Simulation summary

With Boltzmann equation in the hybrid HSE06, we obtain for CuTaO3 (space group R-3c) (temperature: 300) a HSE06 lattice thermal conductivity κ_lat at 300 K, averaged over x, y and z of 5.62 W m⁻¹ K⁻¹, a LTC in the most thermally resistive direction at 300 K from the phonon Boltzmann equation at the HSE06 level of 5.30 W m⁻¹ K⁻¹, a lattice thermal conductivity anisotropy ratio κ_max/κ_min at 300 K (BTE, HSE06) of 1.18, a HSE06 average phonon linewidth-to-frequency ratio at 300 K of 4.1 % and a proportion of lattice thermal conductivity due to interband phonon tunnelling at 300 K (Boltzmann transport, HSE06) of 10.45 %. With Boltzmann equation in the hybrid HSE06, we obtain for phenakite (Be2SiO4) (temperature: 300) a HSE06 lattice thermal conductivity κ_lat at 300 K, averaged over x, y and z of 61.2 W m⁻¹ K⁻¹, a LTC in the most thermally resistive direction at 300 K from the phonon Boltzmann equation at the HSE06 level of 51.14 W m⁻¹ K⁻¹, a lattice thermal conductivity anisotropy ratio κ_max/κ_min at 300 K (BTE, HSE06) of 1.59, an avg. phonon linewidth/frequency (300 K, BTE, HSE06) of 0.31 % and a proportion of lattice thermal conductivity due to interband phonon tunnelling at 300 K (Boltzmann transport, HSE06) of 1.34 %. With Boltzmann equation in the hybrid HSE06, we obtain for ZnMnSnN3 (space group C222) (temperature: 300) (remark: without scattering by spins, k-mesh untested) a HSE06 lattice thermal conductivity κ_lat at 300 K, averaged over x, y and z of 25.9 W m⁻¹ K⁻¹, a LTC in the most thermally resistive direction at 300 K from the phonon Boltzmann equation at the HSE06 level of 21.71 W m⁻¹ K⁻¹ and a lattice thermal conductivity anisotropy ratio κ_max/κ_min at 300 K (BTE, HSE06) of 1.33. Calculations on hexagonal ZnS (temperature: 300) with Boltzmann equation in the hybrid HSE06 yield a HSE06 lattice thermal conductivity κ_lat at 300 K, averaged over x, y and z of 35.9 W m⁻¹ K⁻¹, a LTC in the most thermally resistive direction at 300 K from the phonon Boltzmann equation at the HSE06 level of 35.60 W m⁻¹ K⁻¹, a lattice thermal conductivity anisotropy ratio κ_max/κ_min at 300 K (BTE, HSE06) of 1.03, an avg. phonon linewidth/frequency (300 K, BTE, HSE06) of 1.91 % and a proportion of lattice thermal conductivity due to interband phonon tunnelling at 300 K (Boltzmann transport, HSE06) of 0.20 %. Measurements on ZnS (F-43m) find a thermal conductivity of 27 W/(m K) (300 K). With Boltzmann equation in the hybrid HSE06, we obtain for Bi2MnO4 (space group P21/c) (temperature: 300) (remark: without scattering by spins) a HSE06 lattice thermal conductivity κ_lat at 300 K, averaged over x, y and z of 1.37 W m⁻¹ K⁻¹, a LTC in the most thermally resistive direction at 300 K from the phonon Boltzmann equation at the HSE06 level of 1.09 W m⁻¹ K⁻¹ and a lattice thermal conductivity anisotropy ratio κ_max/κ_min at 300 K (BTE, HSE06) of 1.75. Calculations on AlGeO3 (space group P-31m) (temperature: 300) with Boltzmann equation in the hybrid HSE06 yield a HSE06 lattice thermal conductivity κ_lat at 300 K, averaged over x, y and z of 44.6 W m⁻¹ K⁻¹, a LTC in the most thermally resistive direction at 300 K from the phonon Boltzmann equation at the HSE06 level of 33.10 W m⁻¹ K⁻¹, a lattice thermal conductivity anisotropy ratio κ_max/κ_min at 300 K (BTE, HSE06) of 1.52, an avg. phonon linewidth/frequency (300 K, BTE, HSE06) of 0.59 % and a proportion of lattice thermal conductivity due to interband phonon tunnelling at 300 K (Boltzmann transport, HSE06) of 1.17 %. Calculations on WTe3O12 (space group R-3) (temperature: 300) with Boltzmann equation in the hybrid HSE06 yield a HSE06 lattice thermal conductivity κ_lat at 300 K, averaged over x, y and z of 28.8 W m⁻¹ K⁻¹, a LTC in the most thermally resistive direction at 300 K from the phonon Boltzmann equation at the HSE06 level of 24.74 W m⁻¹ K⁻¹, a lattice thermal conductivity anisotropy ratio κ_max/κ_min at 300 K (BTE, HSE06) of 1.50, an avg. phonon linewidth/frequency (300 K, BTE, HSE06) of 1.00 % and a proportion of lattice thermal conductivity due to interband phonon tunnelling at 300 K (Boltzmann transport, HSE06) of 2.00 %. Calculations on chalcopyrite AgFeSe2 (temperature: 300) with Boltzmann equation in the hybrid HSE06 (remark: without scattering by spins) yield a HSE06 lattice thermal conductivity κ_lat at 300 K, averaged over x, y and z of 1.22 W m⁻¹ K⁻¹, a LTC in the most thermally resistive direction at 300 K from the phonon Boltzmann equation at the HSE06 level of 1.14 W m⁻¹ K⁻¹ and a lattice thermal conductivity anisotropy ratio κ_max/κ_min at 300 K (BTE, HSE06) of 1.09. Experiment gives AgFeSe2 (phase not stated) a thermal conductivity of 0.03 W/(cm K), or 3 W/(m K). With Boltzmann equation in the hybrid HSE06, we obtain for CuPdO2 (space group I4122) (temperature: 300) (remark: without scattering by spins) a HSE06 lattice thermal conductivity κ_lat at 300 K, averaged over x, y and z of 75.7 W m⁻¹ K⁻¹, a LTC in the most thermally resistive direction at 300 K from the phonon Boltzmann equation at the HSE06 level of 72.51 W m⁻¹ K⁻¹ and a lattice thermal conductivity anisotropy ratio κ_max/κ_min at 300 K (BTE, HSE06) of 1.07. Calculations on GaS (space group Pnnm) (temperature: 300) with Boltzmann equation in the hybrid HSE06 yield a HSE06 lattice thermal conductivity κ_lat at 300 K, averaged over x, y and z of 10.9 W m⁻¹ K⁻¹, a LTC in the most thermally resistive direction at 300 K from the phonon Boltzmann equation at the HSE06 level of 6.59 W m⁻¹ K⁻¹, a lattice thermal conductivity anisotropy ratio κ_max/κ_min at 300 K (BTE, HSE06) of 2.01, an avg. phonon linewidth/frequency (300 K, BTE, HSE06) of 1.49 % and a proportion of lattice thermal conductivity due to interband phonon tunnelling at 300 K (Boltzmann transport, HSE06) of 1.15 %. Experiment gives GaS (P63/mmc) a thermal conductivity of 10 W/(m K) (single crystal, in the basal plane, 295 K, steady-state heat flow). Calculations on cubic SrMnO3 (temperature: 300) with Boltzmann equation in the hybrid HSE06 (remark: without scattering by spins) yield a HSE06 lattice thermal conductivity κ_lat at 300 K, averaged over x, y and z of 10.7 W m⁻¹ K⁻¹, a LTC in the most thermally resistive direction at 300 K from the phonon Boltzmann equation at the HSE06 level of 10.68 W m⁻¹ K⁻¹ and a lattice thermal conductivity anisotropy ratio κ_max/κ_min at 300 K (BTE, HSE06) of 1.00. Calculations on MgGa3GeN5 (space group C2221) (temperature: 300) with Boltzmann equation in the hybrid HSE06 yield a HSE06 lattice thermal conductivity κ_lat at 300 K, averaged over x, y and z of 86.4 W m⁻¹ K⁻¹, a LTC in the most thermally resistive direction at 300 K from the phonon Boltzmann equation at the HSE06 level of 72.73 W m⁻¹ K⁻¹, a lattice thermal conductivity anisotropy ratio κ_max/κ_min at 300 K (BTE, HSE06) of 1.29 and an avg. phonon linewidth/frequency (300 K, BTE, HSE06) of 0.36 %.